Computed values

Crystal & Space group & Case & Theory & Volume [Å³ per atom] & expt. \\
\hline
ordered Sn₀.₅Si₀.₅C & P3m1, no. 156 & uniaxial strain ε = -2% along [0001] & DFT-PBEsol & 13 & - \\
Sr2ZrSnO6 & I4/m & at 6 GPa & rigid-ion Morse (force field) & 13 & - \\
TlInP2 & P4/mmm & - & MACE-MPA-0 (machine-learned potential) & 25 & - \\
CdZn2O3 & P63mc & - & DFT-PBE & 14 & - \\
PdNi₃Si₄ & Pm, no. 6 & - & DFT-PBE & 13 & - \\
MgB₂TiO₆ & R3̄, no. 148 & +0.8% (112̄0) biaxial strain & SevenNet-0 (machine-learned potential) & 10 & - \\
NaInSe₂ & R3̄m, no. 166 & - & DFT (LDA) & 23 & volume = 23.79 Å³/atom (diffraction) \\
AlB₅N₆ & P31m, no. 157 & - & DFT-PBE & 7 & - \\
EuZn₂CSe & P3m1, no. 156 & -2% (0001) biaxial strain & MACE-MPA-0 (machine-learned potential) & 18 & - \\
SrFe₂ZrO₆ & P4/mmm, no. 123 & at a pressure of 9 GPa & SevenNet-0 (machine-learned potential) & 11 & - \\
ordered PdTe₀.₅Se₁.₅ & P2₁, no. 4 & uniaxial strain ε = -1% along [001] & DFT-PBEsol & 20 & - \\
ZrS₂ & P6₃mc, no. 186 & - & optB88-vdW & 23 & - \\